Task: estimate the MACE-MPA-0 (machine-learned potential) result for GeSSe in P21/m (remark: doubtful: it includes the strain energy of another functional's geometry).
Answer: formation energy -0.14 eV per atom

Task: estimate the DFT (PBE) result for NaAgCl₂ in #123.
Answer: V/N 22.8 Å3/atom

Task: estimate the PET-OMAD-S+D3(BJ) (machine-learned potential) result for ordered Ga₀.₅Al₀.₅P in #31 (+1.5% biaxial strain parallel to (001)).
Answer: V/N 20.0 Å3/atom

Task: estimate the DFT (PBE) result for Ag₂Mg₂CO in #160.
Answer: formation energy -0.03 eV per atom

Task: estimate the DFT (PBEsol) result for RhCo₂Ni in #25.
Answer: DOS near EF (about ±0.2 eV) 1.036 states/eV per atom, spin polarization P close to the Fermi level -40.02 % and highest spin magnetic moment among all atomic sites 1.884 μB

Task: estimate the DFT (PBEsol) result for Al3As2Sb in P3m1 (on the lattice of Ga3As2Sb).
Answer: electron band mass 0.33 m₀

Q: What does EAM (force field) give for CoAg in #187 (ε_[1-100] = -2.4%, uniaxial)?
A: The total energy per atom referenced to zero strain is 3.663 meV/atom and the uniaxial stress σ (positive in tension) is -3.368 GPa.

Q: What does DFT (PBEsol) give for lithium niobate-type ZnGeO₃?
A: The formation energy is -1.62 eV per atom.

Q: What does PBE+D3(BJ)-ATM give for LaOBiS2 in P4/nmm (remark: doubtful)?
A: The hole effective mass (harmonic mean over directions) is 1.601 m₀.

Task: estimate the GW (G0W0@PBE) result for Y2GaN3 in I4/mmm.
Answer: theoretical minimum direct band gap 1.259 eV

Q: What does DFT-LDA give for Bi₂TiCoO₆ in #225?
A: The DOS near EF (about ±0.2 eV) is 0.396 states/eV per atom, the spin polarization P close to the Fermi level is 28.56 % and the highest spin magnetic moment among all atomic sites is 0.359 μB.

Q: What does DFT (PBE) give for Ti₂WPdSi₄ in #6?
A: The DOS near EF (about ±0.2 eV) is 0.647 states/eV per atom.

Task: estimate the GFN1-xTB (tight binding) result for ordered Ga₀.₇₅Al₀.₂₅N in #156 (+2.4% biaxial strain parallel to (10-10)).
Answer: total energy per atom referenced to zero strain 8.671 meV/atom and half-trace of the in-plane stress tensor (compression negative) 4.332 GPa

Task: estimate the PET-OMat-S (machine-learned potential) result for a sheet of HfZrVSe6 (+2% biaxial strain in its plane).
Answer: total energy per atom referenced to zero strain 4.378 meV/atom and mean in-plane 2D stress (positive = tensile) 2.079 N/m

Q: What does DFT-LDA give for L10 NiPd in P4/mmm?
A: The DOS near EF (about ±0.2 eV) is 1.702 states/eV per atom, the Fermi-surface average of vF is 2.777 10⁵ m/s, the spin polarization P close to the Fermi level is -64.69 % and the highest spin magnetic moment among all atomic sites is 0.695 μB.

Q: What does DFT-LDA give for cubic SrVO3 in Pm-3m (spins ferromagnetic) (remark: doubtful)?
A: The net magnetic moment μ is 0.00 μ_B/atom.

Q: What does DFT (PBE) give for CaSnZr2O6 in P4/mmm (remark: doubtful: it includes the strain energy of another functional's geometry)?
A: The formation energy is -2.74 eV per atom.

Measurements on PtSi (Pnma) find a density of 12.4 g/cm³ (MnP type) and a = 5.61, b = 3.6, c = 5.95 Å (powder, X-ray diffraction, on the paper's own axes).
Q: What does DFT (PBEsol) give for orthorhombic PtSi?
A: The D_calc is 12.39 g/cm^3, the mean NN distance is 2.426 angstrom, the lattice parameter a is 5.583 angstrom, the lattice parameter b is 3.608 angstrom, the unit-cell parameter c is 5.941 angstrom and the ⟨d⟩ from the Pt site to its 10 NNs is 2.669 angstrom.

As measured, Ga2O3 (C2/m) has a volume of 10.44 Å³/atom (273 K, diffraction).
Q: What does PET-OMat-S (machine-learned potential) give for bixbyite Ga₂O₃?
A: The V/N is 10.4 Å3/atom.

Task: estimate the PET-MAD-S 1.6+D3(BJ) (machine-learned potential) result for HgGa₂S₄ in #39.
Answer: formation energy -0.74 eV per atom

Task: estimate the r2SCAN meta-GGA result for ordered Sn₀.₁₂₅Si₀.₃₇₅Ge₀.₅ in #38 (+2.4% biaxial strain parallel to (001)).
Answer: V/N 23.7 Å3/atom

Task: estimate the PET-OMAD-S+D3(BJ) (machine-learned potential) result for wurtzite GaSb in #186 (+0.5% biaxial strain parallel to (0001)).
Answer: total energy per atom referenced to zero strain 0.524 meV/atom and half-trace of the in-plane stress tensor (compression negative) 0.593 GPa

Task: estimate the DFT (PBEsol) result for InCuSnBi in P3m1.
Answer: formation energy 0.06 eV per atom

Task: estimate the PET-OMat-S (machine-learned potential) result for LaHfN2 in P4/mmm.
Answer: single-crystal elastic constant C44 104.9 GPa, Poisson's ratio (Hill) 0.257, polycrystalline longitudinal elastic wave velocity vl 5.701 km/s, vt (polycrystal) 3.260 km/s and elastic Debye temperature θD 437.3 K